[r²SCAN+rVV10] SrEr2Te4 [R-3m, No. 166]: volume = 34.5 Å3/atom
[r2SCAN] Be4TeO7 [P6_3mc, No. 186]: theoretical density = 4.20 g/cm3, E_hull (compound itself excluded from the hull) = -65 meV/atom, cohesive energy = 5.47 eV per atom [experiment: Be4TeO7 (cubic, F-43m): density = 4.2 g/cm³ (powder, measured density)]
[r2SCAN] Hf2MnIr (101) surface [P4/mmm, No. 123], ISPIN = 1: workfunction = 3.30 eV
[an estimate of Ce³⁺'s light (r²SCAN+U ΔSCF and a learned potential's force constants)] Cs8K4La4H3F21 [P-1]: estimated Stokes shift for trivalent cerium = 0.26 eV, predicted full width at half maximum of each of the two Ce³⁺ emission sub-bands at 300 K = 314 meV
[r2SCAN] Ba2CeCu4O8 [Cmmm]: largest atom-resolved magnetic moment = 0.38 μB, net magnetization = 0.00 T, absolute spin polarisation at the Fermi level = 0.00 %, energy gain of the FM state over the most stable alternative spin configuration = -15 meV per magnetic atom
[r2SCAN] KAcSiO4 [Pnma], (001) surface: surface energy σ = 0.97 J/m^2
[r²SCAN+rVV10] Cs2SiSe3 [C2/m, No. 12]: E_f = -1.19 eV per atom
[r2SCAN] Hf5Pb2B8 [P-6m2, No. 187]: bulk modulus = 110 GPa